Simulation summary

crystal & symmetry & system & expt. & theory & remark & result \\
\hline
RhAsTe & P213 & - & - & r²SCAN+rVV10 & - & formation energy -0.57 eV atom⁻¹ \\
thallium(I) dihydrogen phosphite (TlH2PO3) & #1 & - & TlH2PO3 (Pna21): volume = 14.14 Å³/atom (150 K, diffraction) & r²SCAN+rVV10 & - & volume per atom 13.7 Å^3/atom \\
BT2 (BaTi2O5) & #5 & - & band gap = 3.4 eV (single crystal, optical absorption edge) & r2SCAN & - & theoretical bandgap 2.57 eV \\
hafnium silicon selenide (HfSiSe) & #129 & - & - & r²SCAN+rVV10, for the best-conducting or the mean polarisation & - & lowest plasmon energy ħω_p (highest-conductivity or averaged polarization) 20.67 eV \\
Pd2CaLiSb2 & #164 & - & - & r2SCAN & - & formation energy -0.81 eV atom⁻¹ \\
CrBa2S2Br2 & #139 & - & - & r²SCAN+rVV10 & - & calculated density 4.67 g/cc; energy relative to competing phases -7 meV/atom; cohesion energy 4.53 eV atom⁻¹ \\
delafossite AgRhO2 & R-3m & - & - & r2SCAN & - & shear modulus G 39 GPa; tensile modulus 110 GPa \\
wurtzite magnesium monosulfide & #186 & - & MgS (Fm-3m): volume = 17.61 Å³/atom (diffraction) & PBEsol & - & volume per atom 22.6 Å^3/atom \\
KNb3S6 & P21/m & wavelength: 555, thickness: 200 & - & PBEsol, for the best-conducting or the mean polarisation & above a zero of ε1 at 0.76 eV that is too damped to count & lowest plasmon energy ħω_p (highest-conductivity or averaged polarization) 17.86 eV \\
In5Ti2 & #127 & - & - & r²SCAN+rVV10, from the Fermi surface & - & average Drude plasma frequency 2.27 eV \\
cubic perovskite barium lead oxide & - & - & - & HSE06 with spin-orbit coupling & - & E_g (HSE06+SOC) 0.00 eV; signed inversion gap at the HSE06 level (positive if normal, negative if inverted) 0.21 eV \\
dirubidium manganese tetrachloride (Rb2MnCl4) & #139 & - & - & r²SCAN+rVV10 & - & formation energy -2.08 eV atom⁻¹ \\
PdNa2O3 & #12 & - & - & r2SCAN & - & net spin moment 0.00 μ_B/atom \\
Au5Rb & #191 & - & - & r²SCAN+rVV10 & - & net spin moment 0.00 μ_B/atom \\
Ga2La & #191 & - & - & isotropic Eliashberg theory in r²SCAN & - & T_c (iso. Eliashberg, r2SCAN) 2.6 K \\
CuDy3GeS7 & #173 & - & - & r2SCAN & - & hydrostatic piezoelectric coefficient d_h 19.9 pC/N; minimum principal strain per unit electric field along the polar axis -22.4 pC/N; largest shear piezoelectric strain constant 68.3 pC/N; maximum thickness-shear mode (TSM) coupling k² 27.9 % \\